Computed values

Within hybrid DFT (HSE06), Ba₂BiCl (#166) is found to have a calculated smallest valence-to-conduction band separation at the same k-point of 1.43 eV. Within hybrid DFT (HSE06), ScOBr (#129) is found to have a calculated smallest valence-to-conduction band separation at the same k-point of 5.22 eV. Ba₂SbCl (#166) was studied in hybrid DFT (HSE06), where its calculated smallest valence-to-conduction band separation at the same k-point equals 1.54 eV. eitelite Na₂Mg(CO₃)₂ was studied in hybrid DFT (HSE06), where its calculated smallest valence-to-conduction band separation at the same k-point equals 6.68 eV. Tl₂HgSnSe₄ (#121) was studied in hybrid DFT (HSE06), where its calculated smallest valence-to-conduction band separation at the same k-point equals 1.13 eV. Experimentally, it has a band gap of 1.26 eV. Sr2SbBr (R-3m) was studied in hybrid DFT (HSE06), where its calculated smallest valence-to-conduction band separation at the same k-point equals 1.61 eV. Within hybrid DFT (HSE06), RbLuO2 (R-3m) is found to have a calculated smallest valence-to-conduction band separation at the same k-point of 5.12 eV and a ρ of 7.41 g/cc. Experiment gives it a density of 7.6 g/cm³. Within r²SCAN+rVV10, Tl₂CdGeSe₄ (#121) is found to have a calculated smallest valence-to-conduction band separation at the same k-point of 0.92 eV. Measurements on it find a band gap of 1.71 eV (tetragonal). Within hybrid DFT (HSE06), ScOI (P4/nmm) is found to have a calculated smallest valence-to-conduction band separation at the same k-point of 3.77 eV. HfNBr (Pmmn) was studied in hybrid DFT (HSE06), where its calculated smallest valence-to-conduction band separation at the same k-point equals 3.23 eV. cubic K2LiAlF6 (Fm-3m) was studied in hybrid DFT (HSE06), where its calculated smallest valence-to-conduction band separation at the same k-point equals 10.22 eV. Within DFT (r2SCAN), MgSnF₆ (#225) is found to have a calculated smallest valence-to-conduction band separation at the same k-point of 6.12 eV. Within hybrid DFT (HSE06), NaAgCdS₂ (#156) is found to have a calculated smallest valence-to-conduction band separation at the same k-point of 0.94 eV. Rb₂TeO₃ (#12) was studied in hybrid DFT (HSE06), where its calculated smallest valence-to-conduction band separation at the same k-point equals 4.97 eV, its calculated band gap in the presence of spin-orbit coupling equals 4.83 eV, its ρ equals 3.98 g/cc and its decomposition energy (negative if stable) equals 10 meV atom⁻¹. K₄ZnP₂ (#166) was studied in hybrid DFT (HSE06), where its calculated smallest valence-to-conduction band separation at the same k-point equals 1.76 eV. LiMgSb (F-43m) was studied in HSE06+D3, where its calculated smallest valence-to-conduction band separation at the same k-point equals 2.88 eV, its ρ equals 3.74 g/cc and its decomposition energy (negative if stable) equals -46 meV atom⁻¹.